DFT results

## RbAlBiH [R3m]
PET-OMAD-S (machine-learned potential) results
volume: 28.3 Å³/atom

## β-PbO [Pbcm], -0.8% uniaxial deformation along [001]
HSE06+D3 results
computed smallest direct gap: 3.470 eV
energy relative to the unstrained cell: 0.379 meV/atom
uniaxial stress, positive in tension: -0.672 GPa
expt.: unstrained PbO (P4/nmm): smallest direct gap 2.84 eV (300 K, optical absorption)

## TaAu [P4/mmm]
r²SCAN results
elastic constant C13: 169.9 GPa
elastic constant C33: 305.8 GPa
elastic constant C44: 121.4 GPa
Poisson's ratio (Hill average): 0.332
longitudinal speed of sound in a polycrystal: 4.189 km/s
transverse speed of sound in a polycrystal: 2.101 km/s

## Al4NP2As [Pm], on the lattice of Ga4NP2As
HSE results
computed smallest direct gap: 0.440 eV

## CrCu2 [I4/mmm]
MACE-MPA-0 (machine-learned potential) results
remark: not the ground state
elastic constant C44: 82.91 GPa
Poisson's ratio (Hill average): 0.387
longitudinal speed of sound in a polycrystal: 4.701 km/s
transverse speed of sound in a polycrystal: 2.018 km/s
elastic Debye temperature: 296.9 K

## CaZn2O3 [Immm]
HSE06+BSE results
refractive index at 589 nm with excitons: 2.101

## Ta5Nb3Mn4In4 [I4mm], under an applied pressure of 7.5 GPa
LDA results
density of states within about 0.4 eV of the Fermi level: 0.679 states/eV per atom

## Mg2SnS2Te [P3m1]
SevenNet-0 (machine-learned potential) results
formation energy: -0.89 eV/atom

## HgTe [P63/mmc], under an applied pressure of 1 GPa
optPBE-vdW results
volume: 35.9 Å³/atom
expt.: HgTe (F-43m) at ambient pressure: volume 34.01 Å³/atom (diffraction)

## PdAg6 [R-3m]
PET-OMat-S (machine-learned potential) results
lowest optical phonon at the zone centre (negative if imaginary): 65.71 cm⁻¹

## HfSe3 [P21/m], -3% biaxial strain in the (001) plane
LDA results
volume: 20.7 Å³/atom

## HfSn3SSe7 [P3m1]
HSE06+D3 results
computed smallest direct gap: 1.754 eV

## Ca2Ag2ZrSe4S [Cm]
r²SCAN results
volume: 23.6 Å³/atom

## Li4Sr4As3P [Pm], under an applied pressure of 1 GPa
HSE results
longest distance from As to its first shell of neighbours: 3.218 Å
change in volume: -2.311 %

## TaCoIrAl5 [P2], Pmm2 configuration
MACE-MPA-0 (machine-learned potential) results
volume: 14.3 Å³/atom

## cubic Laves phase PuNi2
AM05 results
remark: doubtful: the run may have ended in a false, metastable or unconverged electronic or spin state
volume: 12.9 Å³/atom
expt.: volume 15.29 Å³/atom (diffraction)